DFT results

| crystal | space group | case | functional | calculated E_gap [eV] | expt. |
|---|---|---|---|---|---|
| CuBiO2 | Immm | - | vdW-DF-C09 | 0.45 | - |
| tetragonal BaTiO3 | P4mm | -2% uniaxial strain along [100] | GLLB-SC | 3.87 | unstrained BaTiO3 (P4mm): band gap = 3.2 eV |
| Ru2Co2Zn2SiGe | P-4m2 | - | revPBE | 0.00 | - |
| HfZrSi2O8 | I-4m2 | +3% uniaxial strain along [001], other dimensions held | HSE06@PBE | 6.65 | - |
| wurtzite AlN | - | - | GW (G0W0 from PBE) | 6.11 | band gap = 6.2 eV (adamantine, 300 K) |
| SnZnSeTe | Pm | -2% biaxial strain in the (001) plane | r2SCAN | 0.00 | - |
| Ga2Al3P3As2 | Cm | -4.5% biaxial strain in the (100) plane | PBE | 0.87 | - |
| MnFePtNi | Pmmm | +1.5% biaxial strain in the (001) plane, other dimensions held | PBE | 0.00 | - |